Computed values

According to rev-vdW-DF2, Ge₂C₃ [R3m, no. 160] has an a of 2.907 Å, a cell parameter along the c axis of 46.58 Å, a theoretical density of 5.297 g/cm³, a mean nearest-neighbour (NN) spacing of 1.807 Å and an average layer spacing d_avg of 15.53 Å. At the r2SCAN meta-GGA level, a Fe atom occupying a Ga lattice site (Fe_Ga) in alpha-gallium mononitride (1 of 24 replaced) shows an a of 3.185 Å, a cell parameter along the c axis of 5.185 Å, an avg. dopant–NN distance (4 neighbors) of 1.967 Å and a volume change per atom of 0.166 %. According to DFT (PBE), an In atom occupying a Si lattice site (In_Si) (site 2 of 2) in ScSi₂NbO₈ [I4̄m2, no. 119] (1 of 6 replaced) has an a of 6.541 Å, a cell parameter along the c axis of 6.319 Å, an avg. dopant–NN distance (4 neighbors) of 1.990 Å and a volume change per atom of 5.793 %. According to DFT (PBE), Sn₂CuAu [Pnnm, no. 58] has an a of 5.330 Å, a lattice constant b of 7.408 Å, a cell parameter along the c axis of 4.390 Å, a theoretical density of 9.541 g/cm³, a mean nearest-neighbour (NN) spacing of 2.721 Å and a separation of the closest pair of atoms of 2.665 Å. When BiCrO3 (perovskite, C2/c) is measured, the density is 8.715 g/cm³ (from unit-cell volume). According to DFT (PBE), bismuth chromite (BiCrO₃) [R32, no. 155] has an a of 5.654 Å, a cell parameter along the c axis of 14.30 Å, a theoretical density of 7.775 g/cm³, a mean nearest-neighbour (NN) spacing of 2.100 Å and an average distance between Bi and its 6 nearest neighbours of 2.392 Å. Experimentally, ZnCu (Pm-3m) has a = 2.951 Å (CsCl type (B2)) and a density of 8.32 g/cm³ (zhanghengite, calculated from X-ray cell). At the DFT (PBE) level, B2 ZnCu shows an a of 2.966 Å, a theoretical density of 8.203 g/cm³, a mean nearest-neighbour (NN) spacing of 2.569 Å and an average distance between Cu and its 8 nearest neighbours of 2.569 Å. According to DFT (PBE), Hf substituting for Zr in ZrSe [P63/mmc] (1 in 18) has an a of 3.519 Å, a cell parameter along the c axis of 7.465 Å, an avg. dopant–NN distance (6 neighbors) of 2.744 Å and a volume change per atom of -0.202 %. According to DFT (PBE), a Sb atom occupying a Si lattice site (Sb_Si) (site 11 of 13) in Si₁₃C₃ [Pm, no. 6] (doped with 7.69% antimony) has an a of 6.702 Å, a lattice constant b of 3.515 Å, a cell parameter along the c axis of 11.85 Å, an avg. dopant–NN distance (4 neighbors) of 2.546 Å and a volume change per atom of 6.788 %. According to DFT (PBEsol), SnGe₂ [P3̄m1, no. 164] has an a of 4.223 Å, a cell parameter along the c axis of 10.36 Å, a theoretical density of 5.478 g/cm³, a mean nearest-neighbour (NN) spacing of 2.513 Å and a closest contact distance among atoms other than hydrogen of 2.464 Å. According to DFT (PBE), NbZrBa₂O₆ [Fm3̄m, no. 225] has an a of 8.345 Å. According to DFT (PBEsol), a N atom occupying a C lattice site (N_C) in Al₂Ti₄BC [P3̄m1, no. 164] (1 of 4 replaced) has an a of 3.069 Å, a cell parameter along the c axis of 13.77 Å, an avg. dopant–NN distance (6 neighbors) of 2.086 Å and a volume change per atom of -0.701 %. In the lab, Zr0.5Ti0.5Te2 (P2/m) shows c = 6.55 Å (X-ray diffraction, on the paper's own axes). At the PBE+D3(BJ) level, ordered Zr₀.₅Ti₀.₅Te₂ [P2/m, no. 10] shows an a of 6.448 Å, a lattice constant b of 3.782 Å, a cell parameter along the c axis of 6.588 Å, a theoretical density of 6.714 g/cm³, a mean nearest-neighbour (NN) spacing of 2.792 Å and a lattice parameter β (conventional cell) of 90.15 °. According to DFT (PBEsol), an As atom occupying a Ge lattice site (As_Ge) (next to 2 Ge and 2 Sn) in ordered Ge₀.₇₅Sn₀.₂₅ [C2/m, no. 12] (1 of 24 replaced) has an a of 15.50 Å, a lattice constant b of 4.160 Å, a cell parameter along the c axis of 7.213 Å, an avg. dopant–NN distance (4 neighbors) of 2.593 Å and a volume change per atom of 0.402 %. At the DFT (PBE) level, strontium titanium trioxide (SrTiO₃) [R3m, no. 160] shows an a of 5.576 Å and a cell parameter along the c axis of 6.857 Å. At the DFT (PBEsol) level, Ga substituting for Sn in MgSnO3 [R32] (25% Ga) shows an a of 5.209 Å, a cell parameter along the c axis of 14.09 Å, an avg. dopant–NN distance (6 neighbors) of 2.029 Å and a volume change per atom of -2.434 %. According to DFT (PBEsol), substitutional P (P_Si) in diamond cubic elemental silicon [Fd3̄m, no. 227] (doped with 3.12% phosphorus) has an a of 5.419 Å, an avg. dopant–NN distance (4 neighbors) of 2.331 Å and a volume change per atom of -0.874 %. At the DFT (PBEsol) level, Hf2Nb2CN3 [Pm] (under -0.75% of biaxial strain in the (001) plane ({0001} on the underlying hexagonal axes)) shows an a of 5.434 Å, a lattice constant b of 3.126 Å and a cell parameter along the c axis of 5.503 Å. According to DFT (PBEsol), NbTiSi₂ [Cmmm, no. 65] has an a of 3.538 Å, a lattice constant b of 4.487 Å, a cell parameter along the c axis of 7.516 Å, a theoretical density of 5.482 g/cm³, a mean nearest-neighbour (NN) spacing of 2.563 Å and a separation of the closest pair of atoms of 2.546 Å. According to r2SCAN meta-GGA, TaTiGe₂Si₂ [C2, no. 5] has an a of 4.892 Å, a lattice constant b of 8.505 Å, a cell parameter along the c axis of 4.985 Å and a lattice parameter β (conventional cell) of 119.3 °. At the DFT (PBEsol) level, a Rb atom occupying a Ba lattice site (Rb_Ba) in ZnBa₂TeO₆ [I4/mmm, no. 139] (1 of 6 replaced) shows an a of 5.755 Å, a cell parameter along the c axis of 8.170 Å, an avg. dopant–NN distance (12 neighbors) of 2.924 Å and a volume change per atom of 0.271 %. According to DFT (PBEsol), In₂CuAgPd₄ [Pm, no. 6] has an a of 5.535 Å, a lattice constant b of 4.576 Å, a cell parameter along the c axis of 5.659 Å, a theoretical density of 10.99 g/cm³, a mean nearest-neighbour (NN) spacing of 2.734 Å and an average distance between Pd and its 12 nearest neighbours of 2.804 Å. At the DFT (PBEsol) level, GST225 (Ge₂Sb₂Te₅) [Cm, no. 8] shows an a of 13.32 Å, a lattice constant b of 6.016 Å and a cell parameter along the c axis of 9.419 Å. According to DFT (PBEsol), Te₈S [C2, no. 5] has an a of 7.361 Å, a lattice constant b of 4.314 Å, a cell parameter along the c axis of 17.39 Å, a theoretical density of 6.330 g/cm³, a mean nearest-neighbour (NN) spacing of 2.772 Å and a lattice parameter β (conventional cell) of 90.26 °. According to rev-vdW-DF2, Bi substituting for Te (site 2 of 3) in Mo2SeTe3 [P3m1] (16.7% Bi) has an a of 3.463 Å, a cell parameter along the c axis of 13.91 Å, an avg. dopant–NN distance (3 neighbors) of 2.960 Å and a volume change per atom of 0.148 %.